ordered Cd0.5Zn0.5O (P-4m2), uniaxial [100] strain of +1.5%; DFT-PBE; lattice parameter c 4.891 Å; D_calc 5.996 g/cm3; mean nearest-neighbour (NN) spacing 2.067 Å; minimum distance from Cd to its nearest neighbors 2.217 Å; first-shell Cd bond distance (max.) 2.218 Å; mean lateral strain ε_lat -0.596 %
hcp Ag (P63/mmc), -1.5% biaxial strain in the (11-20) plane; DFT-r2SCAN (remark: doubtful: the k-mesh, or the interpolation on it, may be too coarse); lattice parameter c 4.665 Å; mean nearest-neighbour (NN) spacing 2.872 Å; minimum distance from Ag to its nearest neighbors 2.872 Å; first-shell Ag bond distance (max.) 2.961 Å; vs expt.: unstrained Ag (P63/mmc): a = 2.93, c = 4.79 Å (diffraction)
Zn3InAlO6 (R3m), uniaxial [11-20] strain of +0.75%; DFT-PBE; lattice parameter c 41.82 Å; D_calc 5.475 g/cm3; mean nearest-neighbour (NN) spacing 1.976 Å; minimum distance from In to its nearest neighbors 2.201 Å; first-shell In bond distance (max.) 2.212 Å; mean lateral strain ε_lat -0.245 %
TlAlSe2 (I4/mcm), +1.5% biaxial strain in the (100) plane; DFT-PBEsol; lattice parameter c 6.425 Å; D_calc 6.280 g/cm3; mean nearest-neighbour (NN) spacing 2.627 Å; minimum distance from Se to its nearest neighbors 2.431 Å; first-shell Se bond distance (max.) 2.431 Å; ε_⊥ (normal to the (100) plane) -1.094 %; vs expt.: unstrained TlAlSe2 (I4/mcm): a = 8.131, c = 6.325 Å
V2H (I41/amd), -2% biaxial strain in the (100) plane; DFT-PBE; lattice parameter c 6.560 Å; D_calc 6.045 g/cm3; mean nearest-neighbour (NN) spacing 1.764 Å; minimum distance from H to its nearest neighbors 1.762 Å; first-shell H bond distance (max.) 1.766 Å; ε_⊥ (normal to the (100) plane) 1.696 %; vs expt.: unstrained V2H (β1, tetragonal, I41/amd): a = 6.001, c = 6.619 Å
LiSbSe2 (I41/amd), (100) in-plane biaxial strain of -1.5%; DFT-r2SCAN; lattice parameter c 11.29 Å; D_calc 5.324 g/cm3; mean nearest-neighbour (NN) spacing 2.786 Å; minimum distance from Se to its nearest neighbors 2.786 Å; first-shell Se bond distance (max.) 2.841 Å; ε_⊥ (normal to the (100) plane) 0.444 %
MnSe (P63/mmc), +0.5% biaxial strain in the (10-10) plane; DFT-PBEsol; lattice parameter c 6.079 Å; D_calc 6.241 g/cm3; mean nearest-neighbour (NN) spacing 2.606 Å; minimum distance from Se to its nearest neighbors 2.606 Å; first-shell Se bond distance (max.) 2.615 Å; ε_⊥ (normal to the (10-10) plane) -0.376 %; vs expt.: unstrained MnSe (Fm-3m): density 5.55 g/cm³ (288 K); unstrained MnSe (NiAs type, P63/mmc): a = 3.87, c = 6.3 Å (powder, 4.2 K, neutron diffraction)
MgSnO2 (P4mm); rVV10 (remark: doubtful); lattice parameter c 4.763 Å